Simulation summary

formula, space group, case, experiment, functional, computed electronic band gap [eV]
Pb2Mg2SSe3, No. 99, -, -, HSE06, 1.43
LiH3N3C3O3Cl, No. 160, -, -, PBEsol0, 7.25
Li2Ba2SbBi, P-6m2, -, -, PBE0, 1.80
Ge3Si3N8, No. 146, "ε = +3% along [0001], all other strain components zero", -, GW (G₀W₀@r2SCAN), 4.64
ilmenite-type MgGeO3, -, uniaxial strain ∥ [0001]: +1%, "unstrained MgGeO3 (Pbca): optical gap 5.68 eV (polycrystal, 295 K, diffuse reflectance)", HSE06, 5.97
FeSi5, No. 140, at the lattice parameters of FeGa5, -, LDA, 0.00
LuS2, No. 12, -, -, revM11, 8.04
Sc2AuGa3, P3m1, -, -, r2SCAN, 0.00
LaSe5, No. 63, -, -, rev-vdW-DF2, 0.00
BaCoSe2O8, No. 148, parallel spins, -, B1WC, 3.33
CsRb2Ag3As2, No. 166, "(0001) biaxial strain, ε = -4.5%", -, LAK, 1.49
Hf5Mn4Cu, No. 123, -, -, HSE06, 0.00
BN, No. 42, under +4.5% shear between [100] and [010], "unstrained BN (hexagonal, P63/mmc): band gap 6.0 eV (direct)", HSE06, 4.60
C46H44N6S2, No. 2, -, -, SCC-DFTB+LJ (tight binding), 0.78
Hf3Co2Ni3, No. 189, -, -, HSE06, 0.00
FeCoPdNi, P2/m, "+1% biaxial strain in the (001) plane, other dimensions held", -, AM05, 0.00
Sc4CdCu2Zn, No. 166, "(0001) biaxial strain, ε = -0.75%", -, HSE06, 0.00
Y2TeS, No. 194, -, -, AM05, 0.00
SnGeSSe, Pm, +1.5% shear strain between [100] and [001], -, GW (G₀W₀@r2SCAN), 0.69
NaZrPO5, No. 15, "(001) biaxial strain, ε = +3.6%", -, LDA, 3.99
hexachlorobenzene (C6Cl6), -, -, -, GW (G₀W₀@r2SCAN), 6.04
NpTeO5, -, freestanding sheet, -, HISS, 4.27
C4H4N8O2, No. 14, uniaxial strain ∥ [001]: -2.4%, -, HISS, 3.96
gamma-MoC, P-6m2, +3.6% shear strain between [0001] and [11-20], "unstrained MoC (NaCl type, Fm-3m): band gap 0 eV (a metal, no gap)", r2SCAN+rVV10, 0.00